First-principles data

compound, symmetry, case, theory, remark, result, expt.
Rh5IrW2, Amm2, -, r2SCAN, -, average distance from Rh to its 12 nearest neighbors 2.712 Å, -
V6InSb, Pm-3, -, PET-OMat-S (machine-learned potential), -, volume per atom 15.2 Å3/atom, -
InHg2KSe4, I222, -, HSE06, -, B0 15 GPa, -
Zn2Cu2ZrSr, P-3m1, same cell size and shape as SrZrPt2Zn2, r2SCAN, doubtful, ωp ∥ c 1.853 eV; product of resistivity and electron mean free path along the c direction 52.67 10⁻¹⁶ Ω m², -
HfSnO4, I-4m2, -, PET-MAD-S 1.6 (machine-learned potential), -, "mean phonon thermal conductivity κph at a temperature of 300 K 19.16 W m⁻¹ K⁻¹; 300 K lattice thermal conductivity (LTC) transverse to the c axis 24.73 W m⁻¹ K⁻¹; c-axis κ_lat at 300 K 8.001 W m⁻¹ K⁻¹; κl,avg (300 K, no isotope scattering) 19.37 W m⁻¹ K⁻¹", -
CuPS3, P42/mnm, "+3.6% uniaxial strain along [001], other dimensions held", HSE06, -, computed lowest direct bandgap 2.425 eV, "unstrained CuPS3 (P42/mnm): band gap 2.2 eV (298 K, UV-vis diffuse reflectance)"
Zr3NbN4, Pmmm, -, HSE12s, -, computed band gap Eg 0.00 eV, -
chalcopyrite silver gallium disulfide, -, "under uniaxial strain of +2.4% in the [110] direction, other dimensions fixed", DD-r²SCANH, -, computed band gap Eg 2.56 eV, "unstrained AgGaS2 (chalcopyrite, I-42d): band gap 2.6 eV (direct, approximate)"